r2SCAN run on δ-tantalum mononitride (space group Fm-3m, cubic) finished: mean atomic volume = 10.6 Å3/atom; vs experiment: TaN (P6/mmm): volume 11.28 Å³/atom (diffraction)
PBE run on Cu6SnGe (space group Pmm2) finished: mean atomic volume = 13.8 Å3/atom
vdW-DF-C09 run on Li2PdH2 (space group I4/mmm, tetragonal) finished: mean atomic volume = 9.7 Å3/atom
r2SCAN run on rock-salt barium monoselenide (space group Fm-3m, cubic) finished: mean atomic volume = 37.1 Å3/atom; vs experiment: volume 35.94 Å³/atom (diffraction)
PBE run on Ba3SrO2I4 (space group Cm), -1.2% uniaxial strain along [010] finished: mean atomic volume = 36.5 Å3/atom
PBE run on Sm2HfMn16 (space group R3m, rhombohedral) finished: mean atomic volume = 14.0 Å3/atom
MACE-MPA-0+D3(BJ) (machine-learned potential) run on MgSn5O6 (space group P4mm, tetragonal) finished: mean atomic volume = 17.9 Å3/atom
PBEsol run on Tl2CsScF6 (space group I4/m), at 2 GPa finished: mean atomic volume = 18.8 Å3/atom
PET-OMAD-S (machine-learned potential) run on WSeO6 (space group P4cc, tetragonal) finished: mean atomic volume = 12.6 Å3/atom
r2SCAN run on IrCu (space group P-6m2, hexagonal), (0001) in-plane biaxial strain of +2.25% finished: mean atomic volume = 13.6 Å3/atom
PBEsol run on PbZnSSe (space group P4/mmm) finished: mean atomic volume = 22.3 Å3/atom
GFN1-xTB (tight binding) run on 3R-MoSSe (space group R3m), -1% biaxial strain in the (0001) plane (remark: doubtful: it relaxed to a cell whose proportions differ from the given one's by over 8%) finished: mean atomic volume = 18.5 Å3/atom
PET-OMAD-S (machine-learned potential) run on NaLiSn4As4 (space group P2/m, monoclinic), (001) in-plane biaxial strain of -1.6% finished: mean atomic volume = 23.7 Å3/atom
PBE run on Y2GaScN4 (space group P3m1, trigonal), 3 GPa finished: mean atomic volume = 15.1 Å3/atom
PET-OMat-S (machine-learned potential) run on CsAgF3 (space group I4/mcm, tetragonal) finished: mean atomic volume = 19.0 Å3/atom; vs experiment: volume 17.94 Å³/atom (diffraction)
PBE run on Si3GeP4SeO (space group P1) finished: mean atomic volume = 20.8 Å3/atom
PBEsol run on TaSiC2 (space group P3m1), -3.6% uniaxial strain along [0001] finished: mean atomic volume = 12.0 Å3/atom
PET-OMAD-S (machine-learned potential) run on niobium monophosphide (NbP) (space group Fm-3m, cubic) finished: mean atomic volume = 15.9 Å3/atom
PBEsol run on Rb2Zn3GeAs4 (space group C222) finished: mean atomic volume = 24.1 Å3/atom
PBE run on Na2Al2SiSb (space group P4mm) finished: mean atomic volume = 23.8 Å3/atom
PBE run on TaNbSe8 (space group P422) finished: mean atomic volume = 23.2 Å3/atom
PBE run on Mg3B5C (space group Amm2, orthorhombic), (010) in-plane biaxial strain of +1.2% finished: mean atomic volume = 9.4 Å3/atom
PBEsol run on InGaAl2O6 (space group R32), R32 order with 100% unlike pairs finished: mean atomic volume = 9.9 Å3/atom
PET-OMat-S (machine-learned potential) run on cobalt monoboride (CoB) (space group Pnma, orthorhombic) finished: mean atomic volume = 7.8 Å3/atom; vs experiment: volume 7.86 Å³/atom (diffraction)